DFT results

| Formula | Space group | System | Functional | Remark | Result | observed |
|---|---|---|---|---|---|---|
| rock-salt germanium monosulfide | Fm-3m | - | r2SCAN | - | average volume per atom 19.6 Å³ per atom | GeS (Pnma): volume 20.48 Å³/atom (diffraction) |
| Ni12SiAs3 | P4/mmm | - | r2SCAN | - | average volume per atom 11.0 Å³ per atom | - |
| Mo2Ca3O7 | Cc | - | r²SCAN+U | - | max. atomic moment 1.05 Bohr magnetons; spontaneous magnetization 0.00 T; min(E_non-FM) − E_FM -39 meV per magnetic atom | - |
| VZrO4 | I41/a | - | r²SCAN+U | the magnetic order is undecided | max. atomic moment 0.76 Bohr magnetons; spontaneous magnetization 0.18 T; min(E_non-FM) − E_FM 1 meV per magnetic atom | - |
| Ga2Co5Mn | I4/mmm | - | r2SCAN | - | lowest E_f (antisite pair) -0.30 eV | - |
| CuLaTeSe | P21/c | (0 1 1) surface plane | r²SCAN+rVV10 | - | surface energy 0.66 J m-2 | - |
| Cs2AsTe3 | P21/c | - | r²SCAN+rVV10 | - | density 4.76 g/cm³; formation energy with respect to competing phases 6 meV atom⁻¹; cohesive energy of the solid 2.79 eV atom⁻¹ | - |
| Mn4Al11 | P-1 | (10-1) surface | r2SCAN | - | work function 4.25 eV | - |
| Ca12V7WO32 | P1 | - | r2SCAN | - | formation energy per atom -3.04 eV atom⁻¹ | - |
| GaGeSe | R-3m | - | r²SCAN+rVV10, with faces that a learned potential relaxed and DFT didn't | - | energy of formation of a 5 nm nanocrystal based on surface slabs optimised with an ML potential instead of DFT -0.344 eV atom⁻¹ | - |
| IrF3 (iridium trifluoride) | R-3c | (10-10) surface plane, atoms: as cut | r²SCAN+rVV10 | - | IE (semilocal DFT) 6.09 eV; semilocal electron affinity χ = E_vac − E_C 4.37 eV | - |
| In2RhPr | Cmcm | - | r2SCAN | - | bulk modulus B_0 87 GPa | - |
| Zn2PtCa | Pnma | (1 0 1) surface plane | r2SCAN | - | surface energy 1.01 J m-2 | - |
| Pt5Ni4 | I4/mmm | (3 0 1) surface plane | r2SCAN | on (301), with the saddle 0.05 eV below the gas | r2SCAN H2O(g) dissociative chemisorption barrier 0.00 eV | - |
| orthorhombic zinc germanium nitride | - | neutral nitrogen vacancy defect | r²SCANh | - | total magnetic moment change ΔM upon vacancy formation 1 Bohr magnetons | - |
| Bi2Pb4S7 | R-3m | - | r²SCAN+rVV10 | - | formation energy per atom -0.57 eV atom⁻¹ | - |
| Ca4Hg3Sb | I4/mmm | - | r2SCAN | - | theoretical E_gap 0.00 eV | - |
| Mg11Cu2O13 | Immm | - | r2SCAN | - | density 4.16 g/cm³; formation energy with respect to competing phases 41 meV atom⁻¹; cohesive energy of the solid 5.04 eV atom⁻¹; density of states at the Fermi level 0.26 per eV per atom | - |
| Pt3Ta2Se8 | Pbam | - | r²SCAN+rVV10 | - | bulk modulus B_0 39 GPa | - |
| PdCaSb | Pnma | (1 0 1) surface plane | r2SCAN | - | surface energy 0.71 J m-2 | - |
| OsCd3Hg8Te8S4 | Cm | - | r²SCAN+rVV10 | - | formation energy per atom -0.16 eV atom⁻¹ | - |
| Ga3RhY3 | Cmcm | - | r2SCAN | - | formation energy per atom -0.77 eV atom⁻¹ | - |
| NiMg11La | C2/m | - | r2SCAN | - | formation energy per atom -0.07 eV atom⁻¹ | - |
| SiSe2 (silicon diselenide) | P21/c | phosphorus-for-selenium substitution | r²SCAN+rVV10, against HSE06's band edges | - | donor ionization energy 2.60 eV; acceptor ionisation energy (E_A − E_V) 1.45 eV; depth ΔE of the deepest defect level from the closer of E_c and E_v 1.45 eV; defect-related photoluminescence (PL) peak energy 1.45 eV; defect capture barrier E_b (classical) 1.50 eV | - |